Computed values

AlSiP (R3m) / evGW0 from r²SCAN / evGW0 direct band gap: 2.89 eV
BaZr(BO₃)₂ (barium zirconium borate) (R-3) / evGW0 from r²SCAN / evGW0 direct band gap: 7.53 eV
NASICON-type KHf₂(PO₄)₃ / evGW0 from r²SCAN / evGW0 direct band gap: 8.98 eV
TaON (C2/m) / evGW0 from r²SCAN / evGW0 direct band gap: 3.88 eV; vs measured: smallest direct gap 2.59 eV (powder, optical)